{"formula": "Zr3Ag5", "case": "(110)-oriented film, around 7 angstroms thick, outermost silver swapped out for gold", "xc": "MS1", "DOS near E_F (about ±0.2 eV) [states/eV per atom]": 0.581}
{"formula": "tetragonal Pd4Au3Al", "sg": "I4/mmm, tetragonal", "case": "Vac_Au^{0} defect (next to 4 Al and 8 Pd), 32-atom simulation cell", "xc": "vdW-DF3-opt2", "DOS near E_F (about ±0.4 eV) [states/eV per atom]": 0.401}
{"formula": "chalcopyrite CuInS2", "xc": "r²SCAN+D3(BJ)", "volume [A^3/atom]": 20.9, "experiment": "volume 21.20 Å³/atom (diffraction)"}
{"formula": "wolframite-type ScTaO4", "sg": "P2/c, monoclinic", "case": "As_Sc defect, on 1 of 4 sublattice sites", "xc": "HSE06", "computed widest DOS gap near the Fermi level E_F [eV]": 4.060, "computed electronic gap between occupied and empty levels [eV]": 4.060}
{"formula": "hexagonal Ca3AsP2", "sg": "P-62m, hexagonal", "case": "Vac_P^{0} defect, supercell size: 36 atoms, reference: pure elements", "xc": "r2SCAN", "remark": "doubtful", "E_form [eV]": 2.30}
{"formula": "MgRh2In", "sg": "Fm-3m", "case": "(110) surface, 6.6 Å film", "xc": "r2SCAN", "remark": "doubtful", "DOS near E_F (about ±0.2 eV) [states/eV per atom]": 0.615}
{"formula": "CdZnS2", "sg": "Cm", "case": "Bi substituting for Cd (site 1 of 2), 1 in 8", "xc": "r²SCAN+rVV10", "total magnetization of the cell [μ_B]": 1, "highest spin magnetic moment among all atomic sites [μ_B]": 0.277}
{"formula": "HgGa2Se2", "case": "(010)-oriented film, ~9 Å slab cut parallel to {11-20} of the hexagonal parent structure, with Te occupying the outermost Se sites", "xc": "PBEsol", "VBM depth below vacuum [eV]": 4.76}
{"formula": "rhombohedral PtNi2Si3 (11-20) surface", "sg": "R3m, rhombohedral", "case": "7.4 Å thin film", "xc": "HSE06", "remark": "doubtful: it includes the strain energy of another functional's geometry", "surface energy per unit area [J/m²]": 1.47}
{"formula": "Al6NP4As", "sg": "Pm", "xc": "DD-RSH-CAM", "computed widest DOS gap near the Fermi level E_F [eV]": 1.027, "computed electronic gap between occupied and empty levels [eV]": 1.027}
{"formula": "tetragonal ordered Rh2ZnSn0.5Si0.5", "sg": "P4/mmm, tetragonal", "case": "C_i^{0} defect, 32-atom simulation cell", "xc": "r2SCAN", "max. displacement of host atoms [angstrom]": 0.524}
{"formula": "monoclinic Zr3Zn4In2 (110) surface", "sg": "C2/m, monoclinic", "case": "7.9 Å thin film", "xc": "mBEEF", "remark": "doubtful: it includes the strain energy of another functional's geometry", "surface energy per unit area [J/m²]": 1.62}